Calculated properties

Q: What does revPBE give for chalcopyrite CuGaS₂?
A: The calculated energy band gap is 0.74 eV.
As measured, it has a band gap of 2.5 eV (10 K, free-exciton photoluminescence).

Q: What does HSE06 hybrid DFT give for the (112̄0) surface of SrCeO₃ (strontium cerium oxide) in No. 156 (3.8 Å thick film)?
A: The calculated energy band gap is 3.82 eV.

Q: What does HSEsol give for GeTiO₃ in No. 148?
A: The calculated energy band gap is 1.94 eV.

Q: What does DFT-LDA give for a freestanding sheet of W₂MoS₅Se in No. 8 (N = 2 layers)?
A: The calculated energy band gap is 1.15 eV.

Task: estimate the HSE06@PBE result for a sheet of SnPtS3Se in Pm (2 layers).
Answer: calculated energy band gap 1.70 eV

Q: What does DFT (PBE) give for Pb₄Te₃S in No. 221 (remark: doubtful: the gap is so narrow that the bands may be crossed or inverted)?
A: The calculated energy band gap is 0.12 eV.

Q: What does DFT-LDA give for Zr₂Se₃S in No. 8 (remark: doubtful: the gap is so narrow that the bands may be crossed or inverted)?
A: The calculated energy band gap is 0.05 eV.

Task: estimate the PW91 result for the (1 1 0) surface of cubic CdS in No. 216 (8.4 Å thick film).
Answer: calculated energy band gap 1.67 eV
Measurements on bulk CdS (F-43m) find a band gap of 2.5 eV.

Task: estimate the DFT-LDA result for a thin (112̄0)-oriented layer of InGaN₂ (indium gallium nitride) (film thickness ~8 Å, plane indexed on the ordered lattice, Y replacing the outermost In atoms).
Answer: calculated energy band gap 1.24 eV

Task: estimate the DFT-LDA result for the (100) surface of orthorhombic ZnGeN2 in Pna21 (5.4 Å film).
Answer: calculated energy band gap 1.61 eV
Experiment gives bulk ZnGeN2 (Pna21) a band gap of 3.3 eV (approximate value).

Task: estimate the HSE06@PBE result for the (0 0 1) surface of reidite (ZrSiO₄) in No. 88 (8.0 Å thick film).
Answer: calculated energy band gap 6.15 eV
Experimentally, bulk ZrSiO4 (I41/amd) has a band gap of 7.1 eV (estimate from synchrotron-excited luminescence spectra).

Q: What does B3PW91 give for Pb₄SeS₃ in No. 221?
A: The calculated energy band gap is 1.32 eV.

Q: What does GW (G0W0 from PBE) give for zincblende InP in No. 216?
A: The calculated energy band gap is 1.10 eV.
As measured, it has a band gap of 1.35 eV (300 K).

Task: estimate the PBE0@PBE result for the (010) surface of CsBaI3 in Pnma (5.2 Å film).
Answer: calculated energy band gap 5.75 eV

Task: estimate the DFT (PBE) result for the (1 1 1) surface of antifluorite Li₂S (9.9 Å thick film).
Answer: calculated energy band gap 3.55 eV

Q: What does HSE06 hybrid DFT give for AlInO₃ (aluminum indium oxide) in No. 161?
A: The calculated energy band gap is 4.28 eV.

Task: estimate the DFT (PBE) result for the (0001) surface of W-Co-Al compound WCoAl in No. 151 (4.3 Å thick film).
Answer: calculated energy band gap 0.00 eV

Q: What does DFT (PBE) give for PtPdF₈ (platinum palladium fluoride) in No. 5?
A: The calculated energy band gap is 0.66 eV.

Q: What does HSE06 hybrid DFT give for the (1 0 0) surface of AlSc₄N₅ (aluminum scandium nitride) in No. 87 (13.9 Å thick film)?
A: The calculated energy band gap is 1.52 eV.

Q: What does DFT (PBEsol) give for the (0 0 1) surface of RuPd₂NiGe₂ (ruthenium palladium nickel germanide) in No. 115 (6.5 Å thick film)?
A: The calculated energy band gap is 0.00 eV.

Task: estimate the non-SCC DFTB+LJ (tight binding) result for the (101̄1) surface of C in No. 148 (10.2 Å film with H-terminated surfaces).
Answer: calculated energy band gap 6.61 eV
As measured, bulk C (phase not stated) has a band gap of 5.5 eV (indirect).

Task: estimate the DFT (PBEsol) result for the Ag-Pd-Sn compound Ag₂PdSn in No. 11.
Answer: calculated energy band gap 0.00 eV

Q: What does DFT (PBE) give for the (101̄0) surface of TaNb₅N₆ (tantalum niobium nitride) in No. 189 (4.4 Å thick film)?
A: The calculated energy band gap is 0.00 eV.

Task: estimate the DFT (PBEsol) result for the (0 0 1) surface of clinocervantite (SbO₂) (9.2 Å thick film).
Answer: calculated energy band gap 0.00 eV
When bulk SbO2 (phase not stated) is measured, the optical gap is 2.95 eV (UV spectroscopy).

Task: estimate the DFT (PBEsol) result for a sheet of InGaSe2 in R3m (2 layers).
Answer: calculated energy band gap 0.96 eV

Q: What does HSE06 hybrid DFT give for SbTaO4 in Pnna (remark: doubtful: the step to a band edge, which was taken from another method's bands, may not hold here)?
A: The calculated energy band gap is 4.12 eV.
When SbTaO4 (Pna21) is measured, the band gap is 3.7 eV (powder, diffuse reflectance).

Task: estimate the HSE06@PBE result for ZnGa₂S₄ (zinc gallium sulfide) in No. 121.
Answer: calculated energy band gap 3.07 eV

Q: What does PBE0@PBE give for the (10-10) surface of PbCdS2 in R-3m (5.8 Å film)?
A: The calculated energy band gap is 2.53 eV.

Q: What does PBE0@PBE give for MgGeO₃ in No. 12?
A: The calculated energy band gap is 5.46 eV.
In the lab, MgGeO3 (Pbca) shows an optical gap of 5.68 eV (polycrystal, 295 K, diffuse reflectance).

Task: estimate the HSE06@PBE result for SnZnSSe in No. 160.
Answer: calculated energy band gap 1.37 eV

Q: What does HSEsol give for Ga₄Lu₃InO₁₂ (gallium lutetium indium oxide) in No. 146?
A: The calculated energy band gap is 4.25 eV.

Task: estimate the r2SCAN meta-GGA result for the (010) surface of AlGaAs2 in Cm (17.9 Å film).
Answer: calculated energy band gap 1.58 eV